Computed values

tetragonal Cr₈Rh (I4/mmm, no. 139) by r2SCAN meta-GGA => computed band gap 0.0 eV
tetragonal Sr₄LaTe₅ (I4/mmm, no. 139) by r²SCAN+rVV10 => shear modulus 25 GPa, Young's modulus 62 GPa
rhombohedral ZnInAsSe (R3m, no. 160) by HSE06 hybrid DFT => lattice thermal conductivity along a at 300 K by the Boltzmann equation in HSE06 9.34 W/(m K), lattice thermal conductivity along b at 300 K by the Boltzmann equation in HSE06 9.34 W/(m K), lattice thermal conductivity along c at 300 K by the Boltzmann equation in HSE06 9.76 W/(m K), free path beyond which half of the heat is carried at 300 K by the Boltzmann equation in HSE06 110.3 nm, mean lattice thermal conductivity with one isotope of each element at 300 K by the Boltzmann equation in HSE06 9.60 W/(m K), share of the heat-carrying phonons' scattering that is by four-phonon collisions at 300 K by the Boltzmann equation in HSE06 13.3 %
TlHPO3 (P21/c) by HSE06 hybrid DFT => computed band gap 4.4 eV
tetragonal Hf₄TiC₅ (I4/m, no. 87) by linear response in r²SCAN => electron-phonon coupling λ 0.22
HfH2S (P-3m1) by r²SCAN+rVV10 => density 7.38 g/cm³, energy above competing phases 78 meV/atom, cohesive energy 4.56 eV/atom
rhombohedral Bi₂MgMnO₆ (R3, no. 146) by Boltzmann equation in r²SCAN+U => share of the lattice thermal conductivity that is tunnelling between modes at 300 K by the Boltzmann equation in r2SCAN+U 12.34 %, mean width of the phonons, as a share of their frequency, at 300 K by the Boltzmann equation in r2SCAN+U 3.72 %
MgZnGe2As4 (I-4), (121) surface by r²SCAN+rVV10 => surface energy 0.9 J/m²
(0001) hexagonal Zr₂Fe₃Si surface (P6₃/mmc, no. 194) by r2SCAN meta-GGA => surface energy 2.5 J/m²
trigonal TaWC (P3m1, no. 156) by Ziman's formula (on r²SCAN's electron-phonon coupling, with PBEsol's spin-orbit correction) => rise of the phonon-limited resistivity with temperature at 300 K in r2SCAN, with any correction for spin-orbit coupling 0.399 % per K
orthorhombic La₃InTe₆ (Cmc2₁, no. 36) by r²SCAN+rVV10 => volume 37 Å³ per atom
Mg30ZnNiO32 (P4/mmm) by r²SCAN+U (remark: the magnetic order is undecided) => largest atomic moment 1.69 μB, magnetisation 0.04 T, lead of parallel spins over the best other order 0.0 meV per magnetic atom
triclinic Cu₂InAlSeS₃ (P1, no. 1) by derived from AMSET without the carriers' screening of phonons (r²SCAN's bands fitted to HSE06's, with spin-orbit coupling), and from the phonons' Boltzmann equation (r²SCAN) => peak figure of merit with holes at 600 K for the lattice scaled from 300 K 0.348
Sc8C3OS4 (R-3m) by DFT (PBEsol) => shear modulus 98 GPa, Young's modulus 237 GPa
rhombohedral GeI₂ (germanium diiodide) (R-3m, no. 166) by rev-vdW-DF2 => density 5.03 g/cm³, energy above competing phases -133 meV/atom
GaNb3O9 (Pmc21) by r2SCAN meta-GGA => density 5.21 g/cm³, energy above competing phases 90 meV/atom, cohesive energy 6.32 eV/atom
W2O3I4 (C2/m) by HSE06 hybrid DFT => computed band gap 0.0 eV
(0001) trigonal In₂Ga₄O₉ surface (P-3c1, no. 165) by r2SCAN meta-GGA => surface energy 1.2 J/m²
(221) cubic YbIn₃ surface (Pm-3m, no. 221) by r2SCAN meta-GGA => work function 3.8 eV
9R-barium manganite (R-3m, no. 166) by r²SCAN+U => density 6.15 g/cm³, energy above competing phases -27 meV/atom [measured: BaMnO3 (β, hexagonal, P63/mmc): density = 6.07 g/cm³ (pycnometry)]
orthorhombic CaPtGa₄ (Cmcm, no. 63) by r2SCAN meta-GGA => net magnetic moment 0.0 μB per atom
orthorhombic LuMn₂O₅ (Pbam, no. 55) by r2SCAN meta-GGA => volume 11 Å³ per atom [measured: volume = 10.65 Å³/atom (diffraction)]
(114) tetragonal YIr₂B₂C surface (I4/mmm, no. 139) by r2SCAN meta-GGA => work function 4.0 eV
tetragonal ZnAl₅ (P4/mmm, no. 123) by r²SCAN, for the best-conducting or the mean polarisation => energy of the lowest plasmon for the best-conducting or the mean polarisation 15.60 eV
wurtzite-derived Mg₂PN₃ by r2SCAN meta-GGA => change of the gap with temperature near 300 K at a fixed lattice, with r2SCAN's phonons -0.520 meV/K
monoclinic Na₂(O₂)Br (C2/c, no. 15) by r²SCAN+rVV10 => formation energy -1.2 eV per atom
MnPt3 (I4/mmm) by r2SCAN meta-GGA => redness a* less yellowness b* -1.0
tetragonal AgAlGeTe₄ (I-4, no. 82) by strained cells' stresses (r²SCAN+rVV10) => longitudinal modulus, as AMSET was given it 58 GPa
monoclinic NdScBr₃ (C2/m, no. 12) by Boltzmann equation in r²SCAN+rVV10 => share of the lattice thermal conductivity that is tunnelling between modes at 300 K by the Boltzmann equation in r2SCAN 3.30 %, ratio of the best direction's lattice thermal conductivity to the worst's at 300 K by the Boltzmann equation in r2SCAN 7.53, lattice thermal conductivity in its worst direction at 300 K by the Boltzmann equation in r2SCAN 0.68 W/(m K), mean width of the phonons, as a share of their frequency, at 300 K by the Boltzmann equation in r2SCAN 1.73 %, mean lattice thermal conductivity in r2SCAN with dispersion forces at 300 K 2.85 W/(m K)
trigonal TiIr₃Al₂ (P-3m1, no. 164) by r²SCAN, from the optical spectrum => plasma energy of the free electrons 3.04 eV
orthorhombic Na₃Pd₂O₄ (Cmcm, no. 63) by r2SCAN meta-GGA => volume 14 Å³ per atom
Ba4Ag3In (Pmm2) by r2SCAN meta-GGA => formation energy -0.3 eV per atom